{"compound": "SnCdF6", "space_group": "Fm-3m, No. 225", "method": "PBEsol+D3(BJ)-ATM", "atomic volume [Å³/atom]": 18.1, "experiment": "SnCdF6 (R-3): volume 15.06 Å³/atom (diffraction)"}
{"compound": "InScN2", "space_group": "P4/nmm, No. 129", "method": "HSE06", "atomic volume [Å³/atom]": 12.0}
{"compound": "Ga2Ti3", "space_group": "R-3m, No. 166", "method": "PBEsol", "atomic volume [Å³/atom]": 15.6}
{"compound": "InSnRbBr6", "space_group": "P312, No. 149", "method": "r²SCAN", "atomic volume [Å³/atom]": 39.2}
{"compound": "Al2GaBSb4", "space_group": "R3m, No. 160", "method": "r²SCAN", "atomic volume [Å³/atom]": 26.5}
{"compound": "Ga2Cs2SeTe3", "space_group": "C2, No. 5", "method": "HSE06", "atomic volume [Å³/atom]": 38.7}
{"compound": "Se", "space_group": "C2/m, No. 12", "method": "r2SCAN+D4", "atomic volume [Å³/atom]": 29.3, "experiment": "Se (P21/c): volume 30.13 Å³/atom (diffraction)"}
{"compound": "W4Nb2Ta2BC3", "space_group": "Cm, No. 8", "method": "PET-OMat-S (machine-learned potential)", "atomic volume [Å³/atom]": 13.5}
{"compound": "TaIn3", "space_group": "I4/mmm", "method": "HSE06", "atomic volume [Å³/atom]": 20.6}
{"compound": "MoTaN2", "space_group": "P321, No. 150", "method": "SG4", "atomic volume [Å³/atom]": 10.9}
{"compound": "Hg3Se2Cl2", "space_group": "I2_13, No. 199", "method": "r²SCAN", "atomic volume [Å³/atom]": 27.7, "experiment": "volume 26.56 Å³/atom (diffraction)"}
{"compound": "NaAlAsH", "space_group": "P63mc", "system": "at 3 GPa", "method": "HSE06", "atomic volume [Å³/atom]": 17.4}
{"compound": "CuAgSrSi2", "space_group": "F222, No. 22", "method": "PBEsol", "atomic volume [Å³/atom]": 18.2}
{"compound": "HfAg2Sr2Se5", "space_group": "C2/m, No. 12", "method": "PET-MAD-S 1.6 (machine-learned potential)", "atomic volume [Å³/atom]": 25.3}
{"compound": "IrCoNb10", "space_group": "C2/m, No. 12", "method": "r²SCAN", "atomic volume [Å³/atom]": 17.0}
{"compound": "Pd2RbCs3Te4", "space_group": "C2, No. 5", "system": "pressure: 1 GPa", "method": "LDA", "atomic volume [Å³/atom]": 33.7}
{"compound": "L12 PtMn3", "space_group": "Pm-3m, No. 221", "method": "mBEEF", "atomic volume [Å³/atom]": 15.2, "experiment": "volume 14.08 Å³/atom (diffraction)"}
{"compound": "Pt2KSe3", "space_group": "R-3m, No. 166", "method": "Hartree-Fock", "remark": "doubtful: it relaxed to a cell whose proportions differ from the given one's by over 8%", "atomic volume [Å³/atom]": 28.2}
{"compound": "NiAu3", "space_group": "P4/mmm", "system": "-1.5% biaxial strain in the (001) plane", "method": "HSE06", "atomic volume [Å³/atom]": 15.7}
{"compound": "AlGaIn2N4", "space_group": "P-42m, No. 111", "system": "ε_biax = -1% in the (001) plane", "method": "MS-B86bl", "atomic volume [Å³/atom]": 13.2}
{"compound": "BaSrPt2Ge6", "space_group": "Amm2", "system": "-0.5% uniaxial strain along [001]", "method": "r²SCAN", "atomic volume [Å³/atom]": 21.1}
{"compound": "Cu10PtCo", "space_group": "C2/m, No. 12", "system": "pressure: 1.5 GPa", "method": "r²SCAN", "atomic volume [Å³/atom]": 11.8}
{"compound": "AgKF6", "space_group": "R-3m, No. 166", "system": "pressure: 3 GPa", "method": "PET-MAD-S 1.6+D3(BJ) (machine-learned potential)", "atomic volume [Å³/atom]": 13.2}
{"compound": "ZnCd3O4", "space_group": "Pm, No. 6", "method": "r²SCAN", "atomic volume [Å³/atom]": 15.0}
{"compound": "ZnMg2O3", "space_group": "Immm, No. 71", "system": "pressure: 8 GPa", "method": "PET-OMat-S (machine-learned potential)", "atomic volume [Å³/atom]": 9.4}
{"compound": "Ni3W", "space_group": "Pm-3n, No. 223", "method": "rev-vdW-DF2", "atomic volume [Å³/atom]": 11.9}
{"compound": "Zn3SSe2", "space_group": "I-4m2", "method": "LDA", "atomic volume [Å³/atom]": 20.7}
{"compound": "GaInTe3", "space_group": "Cmc2_1, No. 36", "method": "LDA", "atomic volume [Å³/atom]": 30.9}
{"compound": "Cu3N", "space_group": "Pm-3m", "method": "SCAN", "atomic volume [Å³/atom]": 13.5, "experiment": "volume 13.87 Å³/atom (diffraction)"}
{"compound": "Mo3S2Se2Te2", "space_group": "P3m1, No. 156", "method": "rVV10", "atomic volume [Å³/atom]": 21.9}
{"compound": "Rh2SrAs2", "space_group": "I4/mmm, No. 139", "method": "TPSS", "atomic volume [Å³/atom]": 19.9}
{"compound": "VZr2N3", "space_group": "Amm2, No. 38", "method": "HSE06", "atomic volume [Å³/atom]": 10.9}